With PBE, we obtain for Sc2GaAlO6 (space group Cm) a theoretical largest spacing between adjacent energy levels near the Fermi level of 2.866 eV and a theoretical energy separation between the highest filled and lowest empty states of 2.866 eV. Calculations on a film with its surfaces parallel to the (11-20) planes of Ga₂AlAs₃ (roughly 8 Å in thickness, a {110} face of the cubic parent, outermost arsenic substituted with nitrogen) with LDA (remark: doubtful: the gap is so narrow that the bands may be crossed or inverted) yield a theoretical minimum vertical band gap of 0.207 eV. Calculations on the (010) face of MgCd₃O₄ (space group Amm2) (t_film = 12.9 Å) with PET-MAD-S 1.6 (machine-learned potential) yield a surface formation energy of 0.9 J m⁻². Calculations on rhodium germanide (RhGe) (space group Pnma) with PBE yield an electronic DOS in a window of about ±0.2 eV centered on the Fermi energy of 0.502 states/eV per atom. With PET-OMAD-S (machine-learned potential), we obtain for reidite (zirconium orthosilicate) (space group I4₁/a) a mean atomic volume of 10 Å^3/atom. Experiment gives it a volume of 10.09 Å³/atom (diffraction). Calculations on the (11-20) face of HfZrCN (space group P3m1) (t_film = 8.0 Å) with PBE yield a work function of 3.5 eV. With MACE-MPA-0 (machine-learned potential), we obtain for RuNiAl₂ (space group P4/mmm) a VRH shear modulus G of 102.2 GPa, an E_Hill of 256.7 GPa, an elastic modulus C11 of 312.0 GPa, an elastic modulus C12 of 128.5 GPa, an elastic modulus C13 of 101.3 GPa and an elastic modulus C33 of 299.1 GPa. With PBEsol+D3, we obtain for a neutral Si vacancy (site 2 of 5) in Si₅C₃ (space group Pm) (32-atom supercell) an electronic DOS in a window of about ±0.4 eV centered on the Fermi energy of 0.188 states/eV per atom. With PBE, we obtain for a neutral S vacancy (site 3 of 3) in Cd₆S₃SeTe₂ (space group P3m1) (36-atom cell, chemical potentials of the pure elements) a defect formation enthalpy ΔHf of 2.4 eV. Calculations on CsKAgSbCl6 (space group F-43m) with r2SCAN yield a mean atomic volume of 30 Å^3/atom. Calculations on the (100) face of Ga₂Ta₃ (space group P4/mbm) (t_film = 13.7 Å) with RPBE yield an electronic DOS in a window of about ±0.2 eV centered on the Fermi energy of 0.565 states/eV per atom. Calculations on MgHgCd₂Te₄ (space group I-4) with LDA yield a ΔEf of -0.4 eV/atom.